Q: What does HSE06@PBE give for Li$_6$AsO$_5$Cl (F-43m, cubic) (+1.5% biaxial strain in the (001) plane)?
A: The theoretical smallest direct gap is 5.581 eV.

Task: estimate the LDA result for MgZn$_4$S$_4$Se (R3m, rhombohedral).
Answer: theoretical smallest direct gap 1.633 eV

Task: estimate the PBE result for fluorite TiO2 (Fm-3m).
Answer: theoretical smallest direct gap 1.863 eV
In experiments on TiO2 (anatase, I41/amd), the smallest direct gap is 3.5 eV.

Q: What does r2SCAN0 give for SnTiO4 (I41/amd)?
A: The theoretical smallest direct gap is 5.622 eV.

Q: What does HSE06@PBE give for Cs$_2$LiGaH$_4$F$_2$ (C2/m, monoclinic) (-2% uniaxial strain along [001])?
A: The theoretical smallest direct gap is 3.622 eV.

Task: estimate the GW (G0W0 from LDA) result for cubic K$_3$Sb (at 1 GPa).
Answer: theoretical smallest direct gap 2.117 eV
In experiments on K3Sb (cubic, Fm-3m), the band gap is 1.4 eV (p-type).

Q: What does GW (G0W0 from PBE) give for hexagonal YAlO3 (P63/mmc)?
A: The theoretical smallest direct gap is 5.734 eV.

Task: estimate the GW (G0W0 from PBE) result for MgSiN$_2$ (P3m1, trigonal).
Answer: theoretical smallest direct gap 2.808 eV
In experiments on MgSiN2 (Pna21), the smallest direct gap is 6.35 eV (film, optical transmittance).

Q: What does LDA give for Ag$_2$GeS$_3$ (Cmc2$_1$, orthorhombic)?
A: The theoretical smallest direct gap is 0.572 eV.
In the lab, it shows a smallest direct gap of 2.13 eV (powder, UV-vis diffuse reflectance).

Q: What does GW (G0W0 from PBE) give for beta-NaS (P6$_3$/mmc, hexagonal) (+0.5% uniaxial strain along [0001])?
A: The theoretical smallest direct gap is 2.852 eV.

Q: What does HSE06 give for NaBiS$_2$ (sodium bismuth sulfide) (P-6m2, hexagonal) (on the lattice of InBiS2)?
A: The theoretical smallest direct gap is 1.923 eV.
In the lab, NaBiS2 (alloy, Fm-3m) shows a band gap of 1.4 eV (nanostructure, optical absorption).

Task: estimate the HSE06@PBE result for defect chalcopyrite HgGa$_2$Se$_4$.
Answer: theoretical smallest direct gap 1.777 eV
In experiments on it, the smallest direct gap is 1.95 eV (thiogallate, 300 K, optical).